Calculated properties

We ran PET-OMat-S (machine-learned potential) on NaZnAs (space group P4/nmm) and found that its second-order elastic constant C44 is 19.60 GPa, its ν_H is 0.255, its longitudinal acoustic velocity (polycrystalline average) is 3.763 km s⁻¹, its S-wave velocity of the polycrystalline material is 2.159 km s⁻¹ and its elastic Debye temperature θ_D is 259.0 K.

We ran MACE-MPA-0 (machine-learned potential) on GaBPSb (space group R3m) and found that its second-order elastic constant C44 is 7.46 GPa and its ν_H is 0.341.

We ran MACE-MPA-0 (machine-learned potential) on Ca2TiGeO6 (space group R3) and found that its second-order elastic constant C44 is 50.47 GPa.

When Ta2CrMoP4 (space group P3m1) is calculated with PET-OMat-S (machine-learned potential), the second-order elastic constant C44 is 172.9 GPa, the ν_H is 0.246, the longitudinal acoustic velocity (polycrystalline average) is 6.284 km s⁻¹, the S-wave velocity of the polycrystalline material is 3.649 km s⁻¹ and the elastic Debye temperature θ_D is 492.0 K.

We ran MACE-MPA-0 (machine-learned potential) on Hf3Bi2S3 (space group P-62m) and found that its second-order elastic constant C44 is 36.90 GPa, its ν_H is 0.301, its longitudinal acoustic velocity (polycrystalline average) is 3.420 km s⁻¹, its S-wave velocity of the polycrystalline material is 1.825 km s⁻¹ and its elastic Debye temperature θ_D is 211.0 K.

When HfHgGa (space group P-6m2) is calculated with PET-OMAD-S (machine-learned potential), the second-order elastic constant C44 is 62.73 GPa, the highest zone-center phonon frequency of the computed cell is 199.2 cm⁻¹, the ν_H is 0.343, the longitudinal acoustic velocity (polycrystalline average) is 3.574 km s⁻¹, the S-wave velocity of the polycrystalline material is 1.749 km s⁻¹ and the elastic Debye temperature θ_D is 220.9 K.

We ran PBE on gray As (space group R-3m) and found that its second-order elastic constant C44 is 30.69 GPa and its highest zone-center phonon frequency of the computed cell is 245.4 cm⁻¹. In the lab, it shows a C44 of 22.5 GPa (trigonal, single crystal, 298 K).

We ran SevenNet-l3i5 (machine-learned potential) on Ga2AlAsSb2 (space group P3m1) and found that its second-order elastic constant C44 is 18.79 GPa, its ν_H is 0.295, its Vickers hardness (empirical model) is 3.032 GPa, its longitudinal acoustic velocity (polycrystalline average) is 3.783 km s⁻¹, its S-wave velocity of the polycrystalline material is 2.041 km s⁻¹ and its elastic Debye temperature θ_D is 223.8 K.

When MgHfAs2 (space group I-42d) is calculated with PET-OMat-S (machine-learned potential), the second-order elastic constant C44 is 17.35 GPa, the ν_H is 0.377, the longitudinal acoustic velocity (polycrystalline average) is 3.744 km s⁻¹, the S-wave velocity of the polycrystalline material is 1.662 km s⁻¹ and the elastic Debye temperature θ_D is 184.0 K.

When NiPtF6 (space group R-3) is calculated with PBE, the second-order elastic constant C44 is 47.14 GPa and the largest local spin magnetic moment μ_spin is 1.606 Bohr magnetons.

When Rh (rhodium) is calculated with LDA, the second-order elastic constant C44 is 222.9 GPa, the ν_H is 0.263, the longitudinal acoustic velocity (polycrystalline average) is 6.615 km s⁻¹, the S-wave velocity of the polycrystalline material is 3.752 km s⁻¹ and the elastic Debye temperature θ_D is 524.2 K. In experiments on Rh (Fm-3m), the C44 is 184 GPa (single crystal), the Poisson's ratio is 0.26 (fcc), the longitudinal speed of sound is 6.194 km/s (298 K), the transverse speed of sound is 3470 m/s, or 3.47 km/s and the Debye temperature is 480 K (compiled low-temperature limit).

When GaB2PAs2 (space group P3m1) is calculated with MACE-MPA-0 (machine-learned potential), the second-order elastic constant C44 is 42.20 GPa, the ν_H is 0.284, the Vickers hardness (empirical model) is 7.561 GPa, the longitudinal acoustic velocity (polycrystalline average) is 5.912 km s⁻¹, the S-wave velocity of the polycrystalline material is 3.249 km s⁻¹ and the elastic Debye temperature θ_D is 429.0 K.

When InScO3 (space group R3m) is calculated with SevenNet-0+D3(BJ) (machine-learned potential), the second-order elastic constant C44 is 49.48 GPa, the ν_H is 0.353, the longitudinal acoustic velocity (polycrystalline average) is 6.629 km s⁻¹, the S-wave velocity of the polycrystalline material is 3.160 km s⁻¹ and the elastic Debye temperature θ_D is 450.0 K.

When B2 NiMn (space group Pm-3m) is calculated with PET-OMat-S (machine-learned potential), the second-order elastic constant C44 is 98.51 GPa and the ν_H is 0.362.

We ran rigid-ion Morse (force field) on MgGeO3 (space group R32) and found that its second-order elastic constant C44 is 87.76 GPa, its ν_H is 0.289, its longitudinal acoustic velocity (polycrystalline average) is 8.141 km s⁻¹, its S-wave velocity of the polycrystalline material is 4.432 km s⁻¹ and its elastic Debye temperature θ_D is 688.0 K. Experiment gives MgGeO3 (ilmenite structure, R-3) a longitudinal speed of sound of 7.97 km/s (polycrystal) and a transverse speed of sound of 4.21 km/s (polycrystal).

We ran PET-MAD-S 1.6 (machine-learned potential) on SrCa2F6 (space group P-3m1) and found that its second-order elastic constant C44 is 44.43 GPa.

When Cs4SnGeBr12 (space group R-3m) is calculated with SevenNet-0 (machine-learned potential), the second-order elastic constant C44 is 2.35 GPa.

When Mg3Al (space group Pm-3m) is calculated with r²SCAN+rVV10, the second-order elastic constant C44 is 32.25 GPa, the ν_H is 0.260, the longitudinal acoustic velocity (polycrystalline average) is 6.512 km s⁻¹, the S-wave velocity of the polycrystalline material is 3.707 km s⁻¹ and the elastic Debye temperature θ_D is 447.5 K.

We ran PET-MAD-S 1.6 (machine-learned potential) on NbBi (space group I41md) and found that its second-order elastic constant C44 is 57.41 GPa and its ν_H is 0.277.

We ran Stillinger-Weber (force field) on Hg4S2SeTe (space group P3m1) and found that its second-order elastic constant C44 is 17.43 GPa, its ν_H is 0.352, its longitudinal acoustic velocity (polycrystalline average) is 3.124 km s⁻¹, its S-wave velocity of the polycrystalline material is 1.493 km s⁻¹ and its elastic Debye temperature θ_D is 165.2 K.

When SnHfO4 (space group P-42_1m) is calculated with r2SCAN, the second-order elastic constant C44 is 104.5 GPa and the ν_H is 0.297.

We ran MACE-MPA-0 (machine-learned potential) on PbRu2SnO6 (space group P4/mmm) and found that its second-order elastic constant C44 is 50.23 GPa.

We ran PET-OMat-S (machine-learned potential) on CdPbSTe (space group R3m) and found that its second-order elastic constant C44 is 2.63 GPa, its ν_H is 0.453, its longitudinal acoustic velocity (polycrystalline average) is 2.668 km s⁻¹, its S-wave velocity of the polycrystalline material is 0.784 km s⁻¹ and its elastic Debye temperature θ_D is 80.24 K.

When YIn2N3 (space group P-3m1) is calculated with PET-MAD-S 1.6 (machine-learned potential), the second-order elastic constant C44 is 81.50 GPa, the ν_H is 0.260, the longitudinal acoustic velocity (polycrystalline average) is 6.239 km s⁻¹, the S-wave velocity of the polycrystalline material is 3.555 km s⁻¹ and the elastic Debye temperature θ_D is 498.1 K.

We ran MACE-MPA-0 (machine-learned potential) on Sc2YAlO6 (space group P-6m2) and found that its second-order elastic constant C44 is 68.08 GPa, its ν_H is 0.351, its longitudinal acoustic velocity (polycrystalline average) is 7.223 km s⁻¹, its S-wave velocity of the polycrystalline material is 3.462 km s⁻¹ and its elastic Debye temperature θ_D is 497.4 K.

We ran SevenNet-l3i5 (machine-learned potential) on Sr2Ni5Cd5 (space group P-6m2) and found that its second-order elastic constant C44 is 25.19 GPa.

When TiN (titanium nitride) is calculated with PBE, the second-order elastic constant C44 is 162.4 GPa, the ν_H is 0.228, the longitudinal acoustic velocity (polycrystalline average) is 9.897 km s⁻¹, the S-wave velocity of the polycrystalline material is 5.878 km s⁻¹ and the elastic Debye temperature θ_D is 912.3 K. When TiN (Fm-3m) is measured, the C44 is 163 GPa (cubic), the Poisson's ratio is 0.25, the longitudinal speed of sound is 9.4 km/s (Brillouin scattering), the transverse speed of sound is 5.72 km/s (Brillouin scattering) and the Debye temperature is 650 K.

When NaCl-type tin antimonide is calculated with r2SCAN, the second-order elastic constant C44 is 20.58 GPa, the ν_H is 0.274, the longitudinal acoustic velocity (polycrystalline average) is 3.770 km s⁻¹, the S-wave velocity of the polycrystalline material is 2.102 km s⁻¹ and the elastic Debye temperature θ_D is 227.0 K. Experimentally, SnSb (rhombohedral, incommensurately modulated superlattice, R-3m) has a Debye temperature of 208 K (calorimetric, specific heat).

When CsLaCl4 (space group R-3m) (with the lattice vectors of CsLuCl4) is calculated with SevenNet-l3i5 (machine-learned potential), the second-order elastic constant C44 is 14.24 GPa.

We ran PET-MAD-S 1.6 (machine-learned potential) on Hg2PBr (space group R3m) and found that its second-order elastic constant C44 is 6.53 GPa, its ν_H is 0.344, its longitudinal acoustic velocity (polycrystalline average) is 2.587 km s⁻¹, its S-wave velocity of the polycrystalline material is 1.260 km s⁻¹ and its elastic Debye temperature θ_D is 136.0 K.

When NbSiC2 (space group P6_3mc) is calculated with SevenNet-0 (machine-learned potential), the second-order elastic constant C44 is 48.63 GPa, the ν_H is 0.345, the longitudinal acoustic velocity (polycrystalline average) is 7.631 km s⁻¹, the S-wave velocity of the polycrystalline material is 3.713 km s⁻¹ and the elastic Debye temperature θ_D is 537.5 K.

We ran PET-OMAD-S+D3(BJ) (machine-learned potential) on HfAsI (space group P3m1) and found that its second-order elastic constant C44 is 20.05 GPa.